Calculations on TiF2 (Fm-3m) with r2SCAN+U yield a mean atomic volume of 11 Å^3/atom. In the lab, it shows a volume of 11.42 Å³/atom (diffraction). With r²SCAN, we obtain for Ni3In2 (#62) a calculated energy gap of 0.0 eV. With HSE, we obtain for La2AlO3N (#107) a mean atomic volume of 13 Å^3/atom. Calculations on Nb6SbTe (#200) with r²SCAN yield a rigidity modulus of 92 GPa and a Young modulus of 237 GPa. Calculations on CsLi4CrTe4 (#74) with r²SCAN yield a mean atomic volume of 30 Å^3/atom. Calculations on NaAcSiSe4 (#4) with r2SCAN+rVV10 yield a mass per unit volume of 5.07 g cm⁻³, an energy relative to the most stable decomposition products of -7 meV/atom and a cohesive energy of the solid of 4.36 eV/atom. Calculations on ordered Ba0.5Sr0.5I2 (#141) with r2SCAN+rVV10 yield a magnetization M of 0.0 μB per atom. Calculations on LuAlCl6 (#15) with r2SCAN+rVV10 yield a mean atomic volume of 30 Å^3/atom. Calculations on Sc2ZrFe (#63) with LDA yield a mass per unit volume of 5.29 g cm⁻³ and a DOS at the Fermi level of 1.10 per eV per atom. With r²SCAN, we obtain for GdNb2B6 (#194) a formation energy from the elements of -0.7 eV/atom. Calculations on MnNbF8 (#65) with r2SCAN+U+rVV10 yield a max. atomic moment of 3.18 μB, a spontaneous magnetization of 0.00 T and an E(lowest non-FM order) − E(FM) of -1 meV per magnetic atom. Calculations on CaMnTc2O6 (R3) with r2SCAN linear response yield a linear-response spin-wave stiffness constant of 429 meV Å². With r²SCAN, we obtain for lithium niobate (LiNbO3) (#136) a magnetization M of 0.0 μB per atom. With r2SCAN+rVV10, we obtain for Rb3SbTe4 (#217) a calculated energy gap of 0.8 eV. With r²SCAN, we obtain for imiterite (Ag2HgS2) (P21/c) (no spin) a mass per unit volume of 7.69 g cm⁻³ and a cohesive energy of the solid of 2.59 eV/atom. Experiment gives Ag2HgS2 (imiterite, P21/c) a density of 7.85 g/cm³. Calculations on NbRh (#51) with GGA-PBE yield a formation energy from the elements of -0.4 eV/atom.